Computed values

Formula; Space group; Case; Functional; Remark; Result; expt.
C16 Zr₂Fe; -; +0.5% uniaxial strain parallel to [100]; PET-OMat-S (machine-learned potential); -; lowest optical phonon at the zone centre (negative if imaginary) 83.50 cm⁻¹; -
Ba₄GaTaO₈; #12; +2.4% uniaxial strain parallel to [100]; GGA-PBEsol; doubtful; mean electron effective mass 1.62 m_e; -
TlPI4; Cmmm; -; r²SCAN; doubtful: it includes the strain energy of another functional's geometry; formation energy -0.30 eV/atom; -
Sn₃N₄; #159; -; MACE-MPA-0 (machine-learned potential); without LO-TO splitting; highest zone-center phonon frequency 698 cm-1; -
wurtzite InP; -; -; GFN1-xTB (tight binding); -; "elastic constant C44 20.33 GPa; Poisson's ratio (Hill average) 0.332; Vickers hardness (empirical estimate) 3.860 GPa; longitudinal speed of sound in a polycrystal 4.739 km/s; transverse speed of sound in a polycrystal 2.375 km/s; elastic Debye temperature 265.3 K"; "InP (F-43m): Poisson's ratio = 0.292 (isotropic average of measured elastic constants), microindentation hardness = 540 kgf/mm², or 5.3 GPa, longitudinal speed of sound = 5.16 km/s, Debye temperature = 425 K (quoted as acoustic-phonon Debye temperature, approximate); InP (zincblende, F-43m): transverse speed of sound = 3.103 km/s (300 K, one of two shear modes)"
Ga5As4Sb; R3m; -3% biaxial strain in the (10-10) plane, other dimensions held; GFN1-xTB (tight binding); -; "energy relative to the unstrained cell 20.30 meV/atom; mean in-plane stress, positive in tension -4.667 GPa"; -
FeMn₂CSn; #123; +1.5% uniaxial strain parallel to [100]; GGA-PBE; -; "density of states within about 0.2 eV of the Fermi level 0.895 states/eV per atom; spin polarisation near the Fermi level -11.19 %; largest spin moment on one atom 1.543 μB; energy relative to the unstrained cell 2.260 meV/atom; uniaxial stress, positive in tension 4.036 GPa"; -
PtPdGeSi; #26; -0.8% uniaxial strain parallel to [001]; MACE-MPA-0 (machine-learned potential); -; volume 15.7 Å³/atom; -
TaMoCo₆; #123; +1.5% equibiaxial strain in (001); EAM (force field); -; "energy relative to the unstrained cell 1.122 meV/atom; mean in-plane stress, positive in tension 0.837 GPa"; -
BaNa₂S₂; #164; -; GGA-PBEsol; -; "density 3.101 g/cm³; mean distance to the nearest neighbour 2.878 Å; lattice constant a 4.548 Å; lattice constant c 7.398 Å; mean distance from the Na site to its 4 nearest neighbours 2.811 Å"; -
Sc₄InAlN₆; #12; +1% uniaxial strain parallel to [001]; PBE0; -; calculated smallest direct gap 2.893 eV; -
Y₂ScInN₄; #10; -2.4% biaxial strain in (001), no Poisson relaxation; GGA-PBEsol; -; lowest optical phonon at the zone centre (negative if imaginary) 114.2 cm⁻¹; -